With PET-MAD-S 1.6 (machine-learned potential), we obtain for CaPt2GaPb intermetallic (P4/nmm) (-1.6% (001) biaxial strain) a mean atomic volume of 21.1 Å³ per atom.
Calculations on HfTi2C2 (hafnium titanium carbide) (P3m1) (under 2.5 GPa) with PET-OMat-S (machine-learned potential) yield a mean atomic volume of 13.2 Å³ per atom.
Calculations on Ba6NiCu intermetallic (P-31c) with vdW-DF2 yield a mean atomic volume of 49.4 Å³ per atom.
Calculations on Ni2MoGe2Si4 (C222) with DFT-r2SCAN yield a mean atomic volume of 13.7 Å³ per atom.
Calculations on ScCu4Sn intermetallic (F-43m) with SevenNet-0 (machine-learned potential) yield a mean atomic volume of 15.0 Å³ per atom.
As measured, SrRuO3 (Pnma) has a volume of 12.08 Å³/atom (diffraction). With MACE-MPA-0 (machine-learned potential), we obtain for SRO (P21/m) a mean atomic volume of 13.6 Å³ per atom.
With rev-vdW-DF2, we obtain for Sb3AsS6 (P21/m) a mean atomic volume of 24.4 Å³ per atom.
Calculations on Sr2TaPt4Si3 (P-4m2) with DFT-PBEsol yield a mean atomic volume of 18.6 Å³ per atom.